Calculated properties

compound; symmetry; method; result; expt.
tetragonal Ca3ScAg4; P4/mmm, no. 123; DFT-r2SCAN; "real permittivity ε′ at 633 nm -8.2; imaginary part of the relative permittivity at 633 nm 8.3"; -
monoclinic KV2SbO8; C2/m, no. 12; DFT-r2SCAN; "K 3p orbital occupancy per atom 6.0; potassium 3p band centre (filled states only, valence band top at zero) -10.60 eV; V 3d orbital occupancy per atom 2.9; vanadium 3d band centre (filled states only, valence band top at zero) -2.87 eV; Sb 5s orbital occupancy per atom 0.6; antimony 5s band centre (filled states only, valence band top at zero) -7.90 eV"; -
monoclinic Y2O3; C2/m; DFT-r2SCAN; C46 7.8 GPa; -
tetragonal BaTi2As2O; P4/mmm, no. 123; DFT-r2SCAN; "Ba 5p orbital occupancy per atom 6.0; centre of gravity of the occupied Ba 5p states with respect to the Fermi energy -14.17 eV; Ti 3d orbital occupancy per atom 2.6; centre of gravity of the occupied Ti 3d states with respect to the Fermi energy -2.77 eV; As 4s orbital occupancy per atom 1.7; centre of gravity of the occupied As 4s states with respect to the Fermi energy -10.86 eV"; -
orthorhombic Sc2ZnIn3; Fmmm, no. 69; DFT-r2SCAN; ρλ along the worst axis 19.1 ×10⁻¹⁶ Ω m²; -
monoclinic La4Pd2Sn5; C2/m, no. 12; DFT-r2SCAN; "C11 103 GPa; C12 39.2 GPa; C13 45.7 GPa; C22 112 GPa; C23 59.7 GPa; C33 111 GPa"; -
tetragonal Zr2Ir; I4/mcm, no. 140; DFT-r2SCAN; "average QTAIM charge of Zr 1.17 e; average QTAIM charge of Ir -2.35 e"; -
monoclinic TlCr2V3S8; Cm, no. 8; DFT-r2SCAN; "vanadium 3d band centre (filled states only, valence band top at zero) -2.18 eV; S 3p orbital occupancy per atom 4.7; sulfur 3p band centre (filled states only, valence band top at zero) -3.51 eV"; -
monoclinic USe2Br2; C2/m, no. 12; r²SCAN+rVV10; "average Bader volume per U atom 19.6 Å^3; average Bader volume per Se atom 32.0 Å^3; average Bader volume per Br atom 34.6 Å^3"; -
NbIr; Pmma; DFT-r2SCAN; "L* (CIELAB colour) 79; a* coordinate in CIELAB color space 0.00; b* coordinate in CIELAB colour space -1; CIE 1976 a,b chroma 2"; -
tetragonal Sc2Rh5ZnSi2; P4/mbm, no. 127; DFT-r2SCAN; "interband ε_2 at 0.5 eV 60; interband ε_2 at 0.75 eV 50; interband ε_2 at 1 eV 39; interband ε_2 at 1.25 eV 36; interband ε_2 at 1.5 eV 29; interband ε_2 at 2 eV 18"; -
orthorhombic Cu3NbTe2Se2; Cmm2, no. 35; r²SCAN+rVV10 shifted to the HSE06 gap; "theoretical absorption threshold measured from the band-gap energy 0.75 eV; photon energy hν at the 10 per micron onset of direct absorption 2.54 eV; coefficient of direct absorption for 589 nm light 0.00 per μm; theoretical maximum power conversion efficiency of a 0.5 μm thick solar cell from direct absorption 10.8 %"; -
orthorhombic Ca3BiP; Pnma, no. 62; r²SCAN+rVV10; theoretical band gap E_g 1.37 eV; -
rhombohedral PdPt2Ga2; R-3m, no. 166; DFT-r2SCAN; "real permittivity ε′ at 633 nm -8.3; imaginary part of the relative permittivity at 633 nm 15"; -
monoclinic Na3PaNp2N6; C2/m, no. 12; DFT-r2SCAN; theoretical band gap E_g 0.97 eV; -
BaSr2Ga4; Immm; DFT-r2SCAN; "Ga–Ga nearest-neighbor distance 2.55 Å; nearest-neighbour bond length d(Sr–Ga) 3.35 Å; nearest-neighbour bond length d(Ba–Ga) 3.57 Å"; -
monoclinic Pd2Te2Se; P21/m, no. 11; DFT-r2SCAN; density of states at the Fermi level 0.47 per eV per atom; -
monoclinic MgSn(PO4)2; C2/m, no. 12; DFT-r2SCAN; "hydrostatic pressure coefficient of the energy gap 21.1 meV/GPa; theoretical dE_g/d ln V -1.66 eV; theoretical rate of change of the minimum vertical gap with the natural logarithm of volume -1.53 eV; bulk modulus −V(∂P/∂V) 78.8 GPa"; -
rhombohedral TlCeTe2; R-3m, no. 166; r²SCAN+rVV10; "ab-plane effective electron mass 10 m0; electron mass parallel to the c-axis 38 m0"; -
Y3BiAs; Pnma; r²SCAN+rVV10; "average Bader volume per Y atom 19.8 Å^3; average Bader volume per Bi atom 44.1 Å^3; average Bader volume per As atom 34.1 Å^3"; -
tetragonal Ag5OF4; I4/m, no. 87; DFT-r2SCAN; "O atomic magnetic moment μ(O) 0.32 μB; F atomic magnetic moment μ(F) 0.03 μB"; -
hexagonal ScPd2Al3; P6/mmm, no. 191; DFT-r2SCAN; formation energy per atom -0.80 eV/atom; -
tetragonal Zr2NiIr2CuAl2; P-4m2, no. 115; DFT-r2SCAN; formation energy per atom -0.75 eV/atom; -
cubic La6Mg23Te; Fm-3m, no. 225; DFT-r2SCAN; "shear modulus G 24.4 GPa; Young's modulus 60.9 GPa; Poisson's ratio 0.25; crystal density 3.18 g/cm^3; bulk modulus −V(∂P/∂V) 40.1 GPa; universal anisotropy index (5G_V/G_R + K_V/K_R − 6) 0.34"; -
monoclinic C5H7N9; Pc, no. 7; r²SCAN+rVV10; "hydrostatic pressure coefficient of the energy gap -174 meV/GPa; theoretical dE_g/d ln V 2.55 eV; theoretical rate of change of the minimum vertical gap with the natural logarithm of volume 2.28 eV; bulk modulus −V(∂P/∂V) 14.6 GPa"; -
tetragonal Co2Ni; I4/mmm, no. 139; DFT-r2SCAN; volume per atom 10.7 Å^3/atom; -
C8H18Cu3N12O6S2; P-1; r²SCAN+rVV10 shifted to the HSE06 gap; "n(589 nm) at 34° from the b axis 1.61; refractive index for 589 nm light polarised at an angle of 40° to the a-axis 1.70; refractive index at 589 nm at 43° to the c axis 2.01"; -
monoclinic C13H18BrNO2; P21, no. 4; DFT-HSE06; theoretical band gap E_g 5.20 eV; -
orthorhombic Ti5PdZn6; Immm, no. 71; DFT-r2SCAN; net magnetic moment μ 0.08 μB per atom; -
hexagonal ordered Ba0.5Sr0.5In3; P-6m2, no. 187; DFT-r2SCAN; "absolute value of eQV_zz/h at the strontium nucleus 8.06 MHz; highest Sr NQR frequency 1.34 MHz"; -
tetragonal SrFe2As2; I4/mmm, no. 139; DFT-r2SCAN; "antiferromagnetic-to-paramagnetic transition temperature 264 K; T_MF 446 K; Weiss constant θ -892 K; width of the magnon spectrum 332 meV; speed of the fastest magnons 93 km s⁻¹; slowest magnon speed 36 km s⁻¹"; Néel temperature = 205 K (where the crystal also becomes orthorhombic, by neutron diffraction, on a powder)
cubic ErNi4Au; F-43m, no. 216; DFT-r2SCAN; "average Bader volume per Er atom 13.3 Å^3; average Bader volume per Ni atom 12.1 Å^3; average Bader volume per Au atom 19.6 Å^3"; -